First-principles data

At the DFT-PBEsol level, Y2ZnAl [Imm2] shows a relative energy vs. the Fm-3m polymorph of 71.44 meV/atom, a VRH Poisson's ratio of 0.301, a longitudinal sound velocity v_l (polycrystalline) of 4.472 km s⁻¹, a speed of sound (shear waves, polycrystal) of 2.386 km s⁻¹ and a Θ_D (elastic) of 282.0 K.
At the PET-MAD-S 1.6 (machine-learned potential) level, HfTi2Pt4Bi4 [I-42m] shows a Voigt–Reuss–Hill shear modulus of 29.59 GPa, an E_Hill of 80.72 GPa, a C11 of 130.4 GPa, a C12 of 88.06 GPa, a C13 of 86.17 GPa and a C33 of 113.0 GPa.
According to MACE-MPA-0 (machine-learned potential), CaCl2-type GeO2 [Pnnm] (at 4.5 GPa) has a lowest optical phonon frequency at Γ (imaginary shown as negative) of 154.1 cm-1.
At the DFT-HSE06 level, ordered Cs0.5K0.5S [Imm2] shows a density of 2.498 g/cc, a mean NN distance of 2.716 Å, a unit-cell edge length a of 4.990 Å, a lattice parameter b of 7.192 Å, a c lattice constant of 8.747 Å and an average distance from the K site to its 6 nearest neighbors of 3.375 Å.
According to DFT-HSE06, Mg4Sc4ZnAg [Cmmm] has a formation energy per atom of -0.14 eV/atom.
According to DFT-HSE06, Ca3ZnAg2 [P4/mmm] has a bulk elastic modulus of 33 GPa.
According to DFT (LDA), B2 VRu [Pm-3m] has a volume per atom of 12.8 Å³/atom. Experimentally, it has a volume of 13.37 Å³/atom (diffraction).
At the MACE-MPA-0 (machine-learned potential) level, TaNb3As2P2 [Cm] (remark: without LO-TO splitting) shows a highest-frequency Γ mode without LO–TO splitting of 308 cm-1.
At the SevenNet-l3i5 (machine-learned potential) level, MgSc2O [R3m] shows a C44 of 37.37 GPa, a VRH Poisson's ratio of 0.332, a longitudinal sound velocity v_l (polycrystalline) of 7.288 km s⁻¹, a speed of sound (shear waves, polycrystal) of 3.652 km s⁻¹ and a Θ_D (elastic) of 472.3 K.
According to DFT-PBEsol, BeMg4S3Te2 [R3m] has a Θ_D (elastic) of 189.5 K.
At the PET-OMat-S (machine-learned potential) level, PtRh5 [P-62m] shows a C44 of 47.37 GPa, a VRH Poisson's ratio of 0.359, a longitudinal sound velocity v_l (polycrystalline) of 5.109 km s⁻¹, a speed of sound (shear waves, polycrystal) of 2.398 km s⁻¹ and a Θ_D (elastic) of 330.6 K.
At the r2SCAN+D3(BJ)-ATM level, CsRbOsO4 [I-4] shows a mean high-frequency relative permittivity of 2.377 and a polarization-averaged long-wavelength refractive index of 1.542.